tetragonal CdZnGe2Bi4 (space group I-4, No. 82), (001) biaxial strain, ε = -3% by r²SCAN => electronic density of states near the Fermi level (within about 0.2 eV) 0.087 states/eV per atom, strain energy per atom 10.03 meV atom⁻¹, mean in-plane stress σ_∥ (positive = tensile) -1.669 GPa
Nb3MoRu2 (space group Cmmm) by PBEsol => electronic density of states near the Fermi level (within about 0.2 eV) 0.754 states/eV per atom, Voigt–Reuss–Hill shear modulus 91.55 GPa, modulus of elasticity (Hill average) 244.8 GPa, directionally averaged bare plasma frequency 4.562 eV, orientation-averaged ρλ product 11.39 10⁻¹⁶ Ω m², Poisson's ratio from the Hill-averaged bulk and shear moduli 0.337
orthorhombic Cu4TiAgPt4 (space group Pmmm, No. 47), (100) biaxial strain, ε = -1.5% by LDA => electronic density of states near the Fermi level (within about 0.2 eV) 0.501 states/eV per atom
cubic niobium monoxide (NbO) (space group Pm-3m, No. 221), pressurized to 7.5 GPa by PBEsol => electronic density of states near the Fermi level (within about 0.2 eV) 0.368 states/eV per atom, directionally averaged bare plasma frequency 5.734 eV, orientation-averaged ρλ product 9.801 10⁻¹⁶ Ω m²
tetragonal AlGa2HgBa (space group I-4m2, No. 119), same cell size and shape as BaZnGa2Al by HSE06 => electronic density of states near the Fermi level (within about 0.2 eV) 0.230 states/eV per atom
trigonal In2Sn2STe4 (space group P-3m1, No. 164) by SCAN+rVV10 => electronic density of states near the Fermi level (within about 0.2 eV) 0.110 states/eV per atom
trigonal Zr6N (space group P-31m, No. 162) by PBEsol => electronic density of states near the Fermi level (within about 0.2 eV) 0.916 states/eV per atom, Voigt–Reuss–Hill shear modulus 50.44 GPa, modulus of elasticity (Hill average) 132.0 GPa, C11 189.7 GPa, C12 80.74 GPa, C13 75.51 GPa
tetragonal TaSiP (space group P4/nmm, No. 129) by r2SCAN+SOC => electronic density of states near the Fermi level (within about 0.2 eV) 0.220 states/eV per atom
cubic Cu3AsS4 (space group P-43m, No. 215) by optB86b-vdW => electronic density of states near the Fermi level (within about 0.2 eV) 0.314 states/eV per atom
MgAu2Sn (space group Fm-3m) by vdW-DF-cx => electronic density of states near the Fermi level (within about 0.2 eV) 0.280 states/eV per atom, avg. Fermi velocity v_F 11.33 10⁵ m/s
orthorhombic GaAu3La2 (space group Pmm2, No. 25), same cell size and shape as Sr2Au3Ga by optB86b-vdW => electronic density of states near the Fermi level (within about 0.2 eV) 0.717 states/eV per atom
tetragonal ZrCd3 (space group P4/mmm, No. 123) by rSCAN => electronic density of states near the Fermi level (within about 0.2 eV) 0.443 states/eV per atom, avg. Fermi velocity v_F 6.783 10⁵ m/s
CaGe (space group Cmcm), +3% biaxial strain in the (001) plane, other dimensions held by PBEsol => electronic density of states near the Fermi level (within about 0.2 eV) 0.467 states/eV per atom, strain energy per atom 15.15 meV atom⁻¹, mean in-plane stress σ_∥ (positive = tensile) 3.126 GPa
cubic RhV (space group Pm-3m, No. 221) by vdW-DF-cx+SOC => electronic density of states near the Fermi level (within about 0.2 eV) 1.599 states/eV per atom, maximum spin magnetic moment on a single atom 1.209 μ_B, largest absolute orbital contribution to an atom's magnetic moment 0.006 μ_B
monoclinic Al5Ir3 (space group P2/m, No. 10), same cell size and shape as Ag3Al5 by vdW-DF2 => electronic density of states near the Fermi level (within about 0.2 eV) 0.377 states/eV per atom
Si4GeSn3 (space group Pmm2), at 2 GPa by LDA => electronic density of states near the Fermi level (within about 0.2 eV) 0.045 states/eV per atom
trigonal PbSi2CGe2 (space group P3m1, No. 156) by r2SCAN+rVV10 => electronic density of states near the Fermi level (within about 0.2 eV) 0.045 states/eV per atom
tetragonal Al3Cu3NbTa (space group P4mm, No. 99) by HSE06 => electronic density of states near the Fermi level (within about 0.2 eV) 0.346 states/eV per atom
hexagonal CaMg3 (space group P63/mmc, No. 194), same cell size and shape as Mg3Y by PBEsol => electronic density of states near the Fermi level (within about 0.2 eV) 0.631 states/eV per atom
trigonal In2Pd2Sc (space group P-3m1, No. 164) by PBEsol => electronic density of states near the Fermi level (within about 0.2 eV) 0.361 states/eV per atom, Voigt–Reuss–Hill shear modulus 45.41 GPa, modulus of elasticity (Hill average) 119.8 GPa, C11 165.1 GPa, C12 85.39 GPa, C13 64.56 GPa
MnCo2Ge (space group Fm-3m), -0.8% uniaxial strain along [111] by HSE06 => electronic density of states near the Fermi level (within about 0.2 eV) 0.454 states/eV per atom, spin polarisation of the electronic states near the Fermi level -26.72 %, maximum spin magnetic moment on a single atom 3.644 μ_B, strain energy per atom 0.564 meV atom⁻¹, uniaxial stress (tension positive) -2.107 GPa; vs observed: unstrained MnCo2Ge (Fm-3m): ordered moment 3.25 μB (for Mn, XMCD)
monoclinic VHfSe4 (space group P2/m, No. 10) by vdW-DF2 => electronic density of states near the Fermi level (within about 0.2 eV) 0.528 states/eV per atom, spin polarisation of the electronic states near the Fermi level 74.77 %, Voigt–Reuss–Hill shear modulus 15.77 GPa, modulus of elasticity (Hill average) 40.16 GPa, maximum spin magnetic moment on a single atom 1.326 μ_B, Poisson's ratio from the Hill-averaged bulk and shear moduli 0.273
tetragonal Zn3PdRh2 (space group P4/mmm, No. 123), (100) biaxial strain, ε = -0.5% by PBEsol => electronic density of states near the Fermi level (within about 0.2 eV) 0.410 states/eV per atom, strain energy per atom 0.395 meV atom⁻¹, mean in-plane stress σ_∥ (positive = tensile) -1.006 GPa
tetragonal Zn2TiSi (space group P4/mmm, No. 123) by PBEsol => electronic density of states near the Fermi level (within about 0.2 eV) 0.302 states/eV per atom, avg. Fermi velocity v_F 6.231 10⁵ m/s, Voigt–Reuss–Hill shear modulus 81.59 GPa, modulus of elasticity (Hill average) 202.5 GPa, C11 239.2 GPa, C12 85.05 GPa